crystal & symmetry & theory & result & experimental value \\
\hline
Cu2KP2U & No. 164 & PBE & magnetic moment 0.00 μB per atom & - \\
Bi2Se3 & Immm & r2SCAN+rVV10 & volume 30.4 Å3/atom & Bi2Se3 (R-3m): volume 28.38 Å³/atom (diffraction) \\